At the r²SCAN level, ZrTi2SnN in Cmcm shows a V/N of 16.1 Å³ per atom. According to r²SCAN, Mg3Nb2O8 in Cmce has a V/N of 12.0 Å³ per atom. In the lab, TlCl (Pm-3m) shows a volume of 29.68 Å³/atom (diffraction). At the PBE0 level, TlCl in Pm-3m shows a V/N of 29.1 Å³ per atom. At the r²SCAN+rVV10 level, BaAg6Ge2 in P4/mmm shows a V/N of 20.2 Å³ per atom.